Computed values

Cr3B4 (space group Immm) / DFT (LDA) (remark: doubtful: it includes the strain energy of another functional's geometry) / E_f: -0.51 eV per atom; vs lab value: formation enthalpy -281.2 kJ/mol (orthorhombic, 298 K)
Cu4Fe2NiPt (space group Amm2) / DFT (LDA) (remark: doubtful: it includes the strain energy of another functional's geometry) / E_f: 0.09 eV per atom
indium antimonide / optB88-vdW (remark: doubtful: it includes the strain energy of another functional's geometry) / E_f: -0.10 eV per atom; vs lab value: formation enthalpy -30.5 kJ/mol (298.15 K)
MoO6W (space group Pm) / DFT (LDA) (remark: doubtful: it includes the strain energy of another functional's geometry) / E_f: -2.33 eV per atom
Ga3AsSbP (space group Cm) / MACE-MPA-0+D3(BJ) (machine-learned potential) / E_f: -0.26 eV per atom
lead metasilicate (space group Pm-3m) / SevenNet-0 (machine-learned potential) / E_f: -1.80 eV per atom; vs lab value: PbSiO3 (alamosite, P2/c): formation enthalpy -1144.9 kJ/mol (298.15 K)
Ga4PSb3 (space group Cm) / DFT-PBE (remark: doubtful: it includes the strain energy of another functional's geometry) / E_f: -0.17 eV per atom
Ca4GeN4 (space group P21/c) / DFT (LDA) (remark: doubtful: it includes the strain energy of another functional's geometry) / E_f: -1.16 eV per atom
MoReS4 (space group Cm) / PET-OMAD-S (machine-learned potential) (remark: doubtful: it includes the strain energy of another functional's geometry) / E_f: -0.68 eV per atom
Al3Co2InNi2 (space group I4mm) / DFT-r2SCAN (remark: doubtful: it includes the strain energy of another functional's geometry) / E_f: -0.38 eV per atom
nickel metavanadate (space group C2/m), 2D sheet, 1-layer slab / rev-vdW-DF2 / E_f: -2.08 eV per atom
Al4Bi3Ni8Sb (space group Cm) / PET-OMat-S (machine-learned potential) / E_f: -0.20 eV per atom
hexagonal lanthanum oxysulfide / PBEsol+D3(BJ) (remark: doubtful: it includes the strain energy of another functional's geometry) / E_f: -3.31 eV per atom; vs lab value: formation enthalpy -1724 kJ/mol (powder, average of compiled experimental values)
titanium dioxide (space group Pnma) / DFT (LDA) (remark: doubtful: it includes the strain energy of another functional's geometry) / E_f: -3.29 eV per atom; vs lab value: TiO2 (rutile, P42/mnm): formation enthalpy -3.2613 eV/atom (298.15 K)
CuO2Sn (space group P4mm) / rev-vdW-DF2 / E_f: -0.96 eV per atom
Pb4SeTe3 (space group Pmmm) / DFT-PBEsol / E_f: -0.40 eV per atom